Computed values

When HgZn<sub>3</sub>S<sub>2</sub>Se<sub>2</sub> (Amm2, orthorhombic) is calculated with PBEsol, the reciprocal of the direction-averaged inverse hole effective mass is 0.185 mₑ, the Hill-averaged shear modulus G<sub>H</sub> is 25.26 GPa, the Hill-averaged Young's modulus is 67.23 GPa, the ν<sub>VRH</sub> is 0.331 and the longitudinal sound speed in the polycrystalline material is 4.156 km s⁻¹.

When RbBrF<sub>2</sub> (P6<sub>3</sub>/mmc, hexagonal) is calculated with r2SCAN, the mean high-frequency relative permittivity is 2.110, the static refractive index n(0) averaged over directions is 1.453 and the birefringence n<sub>∥</sub> − n<sub>⊥</sub> relative to the optic axis is 0.203.

When Ba<sub>3</sub>In<sub>2</sub>O<sub>5</sub>Se (P4/mmm, tetragonal) is calculated with PBEsol, the K<sub>0</sub> is 79 GPa.

When In2Al2N3As (Cm) is calculated with PBEsol, the ΔE<sub>f</sub> is -0.37 eV/atom.

We ran r2SCAN on CsKH<sub>2</sub>I<sub>4</sub> (I422, tetragonal) and found that its lowest zone-center optical phonon frequency (negative if imaginary) is 18.85 cm-1, its mean high-frequency relative permittivity is 3.158, its static refractive index n(0) averaged over directions is 1.777 and its birefringence n<sub>∥</sub> − n<sub>⊥</sub> relative to the optic axis is -0.238.

When HfTiCSi (Pmn21) is calculated with r2SCAN (remark: doubtful: it includes the strain energy of another functional's geometry), the ΔE<sub>f</sub> is -0.53 eV/atom.

When Li<sub>2</sub>CN<sub>2</sub> (R-3m, rhombohedral) is calculated with r2SCAN0, the calculated E<sub>g</sub> (direct) is 6.583 eV.

We ran r2SCAN+D3(BJ) on SrMgTi2O6 (Fm-3m) and found that its average electron effective mass is 0.60 mₑ.

We ran HSE06 on WTi<sub>2</sub>C<sub>3</sub> (Amm2, orthorhombic) and found that its calculated band gap is 0.00 eV.

We ran HSE06 on Ag<sub>3</sub>Cd<sub>2</sub>BiO<sub>6</sub> (C2/m, monoclinic) ((010) in-plane biaxial strain of -1%) (remark: doubtful) and found that its calculated E<sub>g</sub> (direct) is 0.912 eV.

We ran MACE-MPA-0 (machine-learned potential) on BaSrHf3Se8 (Cm) and found that its K<sub>0</sub> is 40 GPa.

When Ag<sub>2</sub>SI<sub>4</sub> (I4/m, tetragonal) is calculated with optB88-vdW (remark: without LO-TO splitting), the ω<sub>max</sub>(Γ) is 164 cm-1.

We ran r2SCAN on Sc4HfTiIn6 (I4/mmm) (+1.5% biaxial strain in the (001) plane) (remark: doubtful: two programs disagree under PBEsol) and found that its density of states within about 0.4 eV of the Fermi energy is 0.589 states/eV per atom.

When Au2AgZn (P4/mmm) is calculated with HSE06, the lowest zone-center optical phonon frequency (negative if imaginary) is 63.24 cm-1.

We ran LDA on Sr<sub>2</sub>PtCu (R3m, rhombohedral) and found that its density of states within about 0.2 eV of the Fermi energy is 0.684 states/eV per atom and its Fermi velocity averaged over the Fermi surface is 4.136 10⁵ m/s.

When AgIrCuAl<sub>3</sub> (P2/m, monoclinic) is calculated with PBEsol+SOC, the density of states within about 0.2 eV of the Fermi energy is 0.365 states/eV per atom.

We ran PBEsol on SrMgPCl (P3m1, trigonal) and found that its C<sub>13</sub> is 27.51 GPa, its C<sub>33</sub> is 74.65 GPa, its C<sub>44</sub> is 14.52 GPa, its ν<sub>VRH</sub> is 0.294, its longitudinal sound speed in the polycrystalline material is 5.113 km s⁻¹ and its transverse acoustic velocity v<sub>T</sub> in polycrystalline form is 2.763 km s⁻¹.

When Fe2AlB2 (Cmmm) is calculated with LDA, the density of states within about 0.4 eV of the Fermi energy is 0.430 states/eV per atom, the spin polarization near the Fermi level is -12.76 % and the largest single-site spin moment (m<sub>max</sub>) is 1.419 μB. In experiments on Fe2AlB2 (Cmmm), the ordered moment is 1.19 μB (powder, for Fe, 2 K, saturation magnetization per Fe atom).

When TiVW<sub>2</sub> (P4/mmm, tetragonal) is calculated with HSE12, the calculated band gap is 0.00 eV.

When ScTiZn<sub>4</sub>Al<sub>2</sub> (P4/mmm, tetragonal) is calculated with HSE06, the ΔE<sub>f</sub> is -0.16 eV/atom.

We ran r2SCAN on Ti<sub>3</sub>MnFe<sub>2</sub> (P4/mmm, tetragonal) (under an applied pressure of 2 GPa) and found that its length of lattice vector a is 2.938 Å, its unit-cell parameter c is 8.873 Å, its density ρ is 6.725 g/cm3, its mean NN distance is 2.546 Å, its minimum distance from Mn to its nearest neighbors is 2.562 Å and its longest Mn bond length in the first coordination shell is 2.562 Å.

When ZrZnInAl (Pmmm, orthorhombic) is calculated with PBEsol, the ΔE<sub>f</sub> is -0.39 eV/atom.

When Cs<sub>2</sub>TiF<sub>4</sub>Cl<sub>2</sub> (C2/m, monoclinic) ((001) in-plane biaxial strain of +1.6%) is calculated with PBEsol, the length of lattice vector a is 11.43 Å, the unit-cell parameter b is 6.962 Å, the unit-cell parameter c is 7.099 Å, the density ρ is 3.165 g/cm3, the mean NN distance is 2.250 Å and the minimum distance from F to its nearest neighbors is 1.855 Å.

When HfTaNbC3 (P-3m1) is calculated with PET-OMat-S (machine-learned potential) (remark: without LO-TO splitting), the ω<sub>max</sub>(Γ) is 685 cm-1.